{"formula": "CaRu2O6", "sg": "P-31m", "xc": "MACE-MPA-0 (machine-learned potential)", "volume [A^3/atom]": 13.3}
{"formula": "Ba2HfZrO6", "sg": "Fm-3m", "case": "at p = 5 GPa", "xc": "HSE06 hybrid DFT", "volume [A^3/atom]": 14.2}
{"formula": "Cu4ZrS4", "sg": "I-42m", "xc": "MACE-MPA-0 (machine-learned potential)", "volume [A^3/atom]": 18.7}
{"formula": "Na2TeCl4I2", "sg": "I4/m", "xc": "r2SCAN meta-GGA", "volume [A^3/atom]": 33.8}
{"formula": "hexagonal-diamond Ge", "sg": "P63/mmc", "xc": "rSCAN", "volume [A^3/atom]": 23.0, "lab value": "Ge (Fd-3m): volume = 22.63 Å³/atom (298 K, diffraction)"}
{"formula": "Na2CdSnS4", "sg": "I-4", "xc": "PET-MAD-S 1.6 (machine-learned potential)", "volume [A^3/atom]": 26.6}
{"formula": "SrAl2S4", "sg": "I422", "case": "(110) biaxial strain, ε = -1.6%", "xc": "r²SCAN+D3(BJ)", "volume [A^3/atom]": 22.6}
{"formula": "ZrNbRuC", "sg": "P-6m2", "xc": "HSE06 hybrid DFT", "volume [A^3/atom]": 14.4}
{"formula": "Au4SnSb", "sg": "P4/mmm", "xc": "r²SCAN+SOC", "volume [A^3/atom]": 20.2}
{"formula": "Ca2Rh3Pt2B4", "sg": "Fmmm", "xc": "rev-vdW-DF2", "volume [A^3/atom]": 14.0}
{"formula": "Rb3La3S3Te2Se", "sg": "Cm", "xc": "r²SCAN+SOC", "volume [A^3/atom]": 34.7}
{"formula": "Hf3MnP4", "sg": "P3m1", "xc": "DFT (PBEsol)", "volume [A^3/atom]": 15.9}
{"formula": "1T-TiS2", "xc": "r²SCAN+D3(BJ)", "volume [A^3/atom]": 19.1, "lab value": "volume = 19.14 Å³/atom (diffraction)"}
{"formula": "OsRu3Se8", "sg": "R-3", "xc": "PET-OMAD-S (machine-learned potential)", "volume [A^3/atom]": 17.3}
{"formula": "CsRbLi4BiSb", "sg": "Pmm2", "xc": "DFT (PBEsol)", "volume [A^3/atom]": 30.6}
{"formula": "ZrW3O8", "sg": "P1", "xc": "DFT (PBEsol)", "volume [A^3/atom]": 10.4}